Computed values

When Ba2UP2O10 (space group C2/m) is calculated with HSE06, the theoretical smallest direct gap is 4.380 eV.

When CSe<sub>2</sub> (space group #62) is calculated with mBEEF, the theoretical smallest direct gap is 2.895 eV.

When BeMnS<sub>2</sub> (space group #122) (at 1.5 GPa) is calculated with HSE06, the theoretical smallest direct gap is 3.854 eV, the largest spin moment on one atom is 4.389 μB and the median energy of the optical transitions is 8.441 eV.

We ran rVV10 on FeN<sub>3</sub>O<sub>3</sub>Br (space group #186) (at 3 GPa) and found that its theoretical smallest direct gap is 1.037 eV.

When TlInCl<sub>6</sub> (space group #5) (-3.6% biaxial strain parallel to (001), zero out-of-plane strain) is calculated with r²SCAN+D3(BJ), the theoretical smallest direct gap is 3.015 eV.

When KAg<sub>3</sub>ZnC<sub>6</sub>N<sub>6</sub> (space group #149) (lattice parameters set to KAg<sub>3</sub>CdC<sub>6</sub>N<sub>6</sub> values) is calculated with GW (G₀W₀@HSE06), the theoretical smallest direct gap is 5.524 eV.

In the lab, Se (P3221) shows a smallest direct gap of 1.95 eV (at an unstated temperature). When Se (space group #58) is calculated with SG4, the theoretical smallest direct gap is 1.260 eV.

We ran PBEsol on CuAg<sub>3</sub>Cd<sub>2</sub>Ge<sub>2</sub>S<sub>2</sub>Te<sub>6</sub> (space group #1) (at 4 GPa) (remark: doubtful: this method may have relaxed the cell to another structure than the given one) and found that its theoretical smallest direct gap is 0.527 eV.

We ran HSE06 on RbCdInCl<sub>6</sub> (space group #149) and found that its theoretical smallest direct gap is 5.115 eV.

We ran GW (G₀W₀@PBEsol) on Rb<sub>3</sub>NbO<sub>4</sub> (space group #121) (biaxially strained by +3% in the (100) plane) and found that its theoretical smallest direct gap is 4.987 eV.

We ran SCAN on GaAl<sub>4</sub>PAs<sub>4</sub> (space group #160) (+1.12% shear, axes [1-100] and [11-20]) and found that its theoretical smallest direct gap is 1.665 eV.

In experiments on unstrained In2Ge2O7 (C2/m), the band gap is 4.43 eV. When In<sub>2</sub>Ge<sub>2</sub>O<sub>7</sub> (space group #227) (uniaxial strain ∥ [110]: +1.2%) is calculated with HSE06, the theoretical smallest direct gap is 3.139 eV, the energy relative to the unstrained cell is 0.919 meV/atom and the uniaxial stress, positive in tension is 2.525 GPa.

We ran rev-vdW-DF2 on Zr<sub>2</sub>SOH<sub>2</sub>Br<sub>2</sub> (space group #6) (+3.6% shear, axes [100] and [010]) and found that its theoretical smallest direct gap is 2.476 eV.

Experiment gives CdSe (hexagonal, P63mc) a band gap of 1.74 eV. We ran HSE06+D3(BJ) on B1 CdSe (remark: doubtful) and found that its theoretical smallest direct gap is 2.112 eV.

When MgZn5Se2Te4 (space group P3m1) (+2.4% biaxial strain in the (0001) plane) is calculated with DD-RSH-CAM, the theoretical smallest direct gap is 1.956 eV.

When Ga<sub>5</sub>AlP<sub>2</sub>As<sub>4</sub> (space group #25) (+5.4% shear, axes [010] and [001]) is calculated with optB88-vdW, the theoretical smallest direct gap is 0.733 eV.